First-principles data

We ran MACE-MPA-0 (machine-learned potential) on the (110) surface of strontium carbonate (SrCO$_3$) (space group Ama2) (5.4 Å film) and found that its surface energy is 0.53 J/m².
We ran HSE06 on Ag substituting for Cu in Cu2B2SSe3 (space group C2) (1 in 8) and found that its substitution energy is 0.73 eV.
When SnReMo$_2$S$_8$ (space group Cm) is calculated with HSE06, the density of electronic states g(E) within roughly 0.4 eV on either side of the Fermi level is 0.056 states/eV per atom.
When RhCoZnAl (space group F-43m) is calculated with HSE06, the density of electronic states g(E) within roughly 0.2 eV on either side of the Fermi level is 0.256 states/eV per atom and the mean Fermi speed is 8.486 10⁵ m/s.
When chalcopyrite-type zinc silicon diphosphide is calculated with DSH, the computed largest energy gap near the Fermi level is 1.953 eV and the computed E$_{gap}$ (HOMO-LUMO) is 1.953 eV. Measurements on it find a band gap of 2.07 eV (experimental pseudodirect gap quoted from Landolt-Börnstein).
When a tin-for-indium substitution (site 3 of 5) in ordered InP$_{0.4}$Sb$_{0.6}$ (space group Cm) (1 in 15) is calculated with r2SCAN, the lattice constant a is 7.762 Å, the b lattice parameter is 4.480 Å, the length of lattice vector c is 18.30 Å, the doped-site bond distance d$_{avg}$, averaged over the 4 nearest neighbours is 2.689 Å and the ΔV/V (per-atom volumes) is 0.592 %.
We ran SevenNet-0 (machine-learned potential) on the (010) surface of ordered GaP$_{0.2}$As$_{0.6}$Sb$_{0.2}$ (space group Imm2) (8.1 Å film) and found that its surface energy is 0.50 J/m².
When ordered Cd$_{0.4}$Zn$_{0.6}$S$_{0.4}$Se$_{0.6}$ (space group Imm2) is calculated with PBEsol, the volume per atom is 23.2 Å³ per atom.
We ran N12 on a neutral vacancy on the tellurium sublattice (8-fold site) in MnCsTe$_2$ (space group P-1) (32-atom cell) (remark: doubtful: the moment doesn't fit the electron count, so bands are partly filled on this k-mesh) and found that its total magnetic moment per cell is 1.675 μ_B and its highest spin moment of any atom is 3.871 μ_B.
We ran r2SCAN on Nb$_4$B$_2$SnS (space group Amm2) (remark: doubtful: the average over energy may be far from the value at the Fermi level itself, and can even change the other way) and found that its density of electronic states g(E) within roughly 0.4 eV on either side of the Fermi level is 0.390 states/eV per atom.
We ran optB88-vdW on PdTa$_2$ (space group Fmmm) and found that its density of electronic states g(E) within roughly 0.2 eV on either side of the Fermi level is 0.757 states/eV per atom and its mean Fermi speed is 4.595 10⁵ m/s.
When Sn$_2$Au$_9$Ca$_3$ (space group C2/m) is calculated with r2SCAN, the minimum atomic pair distance r$_{min}$ is 2.677 Å.
When a neutral Ti vacancy in ZrTi2Fe3 (space group P4/mmm) (54-atom cell, from the pure elements) is calculated with PBEsol (remark: doubtful), the defect formation enthalpy ΔH$_f$ is 4.28 eV.
We ran AM05 on TiRb$_2$Br$_4$I$_2$ (space group C2/m) (remark: doubtful) and found that its hole effective mass m$_h$* harmonically averaged over directions is 1.503 m_0.
When a sheet of GeTe is calculated with LDA, the CBM depth below vacuum is 3.80 eV.
We ran PET-OMAD-S (machine-learned potential) on MoW$_6$ (space group C2/m) (remark: without LO-TO splitting) and found that its highest Γ-point phonon frequency is 228 cm^-1.
We ran PBEsol on a cobalt-for-germanium substitution in stannite-type ZnCu$_2$GeTe$_4$ (1 in 4) (remark: doubtful) and found that its substitution energy is 0.78 eV.
We ran rVV10 on K2Cu2SiC3 (space group I4mm) (remark: doubtful: it includes the strain energy of another functional's geometry) and found that its formation energy per atom is 0.39 eV atom⁻¹.
When AuRbS$_2$ (space group P4/mbm) is calculated with mTASK, the average electron effective mass is 0.81 m_0.
We ran HSEsol on Zr$_6$B$_2$CS$_3$ (space group P-1) and found that its density of electronic states g(E) within roughly 0.4 eV on either side of the Fermi level is 0.266 states/eV per atom.
When a neutral vacancy on the yttrium sublattice in lithium yttrium tetrafluoride (LiYF$_4$) (space group I4$_1$/a) (24-atom cell) is calculated with r2SCAN-L, the total magnetic moment per cell is 3 μ_B and the highest spin moment of any atom is 0.459 μ_B.
When the (010) surface of CdSr$_2$TeO$_6$ (space group C2/m) (11.5 Å film) is calculated with HSEsol, the ionization potential (IP) is 7.16 eV.
When Ni$_2$Co$_3$O$_8$ (space group C2/m) is calculated with vdW-DF, the total magnetic moment per atom is 0.38 μB/atom.
When the (11-20) surface of RbZnP (space group P-6m2) (10.1 Å film) is calculated with MACE-MPA-0 (machine-learned potential), the surface energy is 0.43 J/m².
When the (001) surface of tellurium (Te) (space group Pm-3m) (9.5 Å film) is calculated with r2SCAN+D3(BJ)+SOC (remark: doubtful: the cells may differ in a second way, such as a distortion that only some of them made, so their differences needn't come from the stated change), the surface energy is 0.30 J/m².
When V5Pd (space group Cmmm) is calculated with r2SCAN, the density of electronic states g(E) within roughly 0.4 eV on either side of the Fermi level is 0.986 states/eV per atom.
When Bi$_2$La$_3$S (space group P-3m1) is calculated with r2SCAN, the lattice constant a is 4.532 Å and the length of lattice vector c is 11.08 Å.
We ran HSE06 on Sb substituting for Te (site 1 of 6) in MgCd3Hg2Te6 (space group P1) (1 in 12) and found that its computed largest energy gap near the Fermi level is 0.709 eV and its computed E$_{gap}$ (HOMO-LUMO) is 0.000 eV.
When Rh$_3$Ru$_3$Ta$_2$ (space group Pm) is calculated with r2SCAN, the formation energy per atom is -0.41 eV atom⁻¹.
We ran r2SCAN+rVV10 on the (11-20) surface of MnYCsBr$_6$ (space group P312) (14.0 Å film) and found that its surface energy is 0.24 J/m².
When an indium-for-aluminum substitution in AlBP$_2$ (space group Pmn2$_1$) (1 in 8) is calculated with r2SCAN+D4, the substitution energy is 1.31 eV.
We ran PBEsol on V$_2$Ta$_2$CN$_3$ (space group P3m1) and found that its computed E$_{gap}$ is 0.00 eV.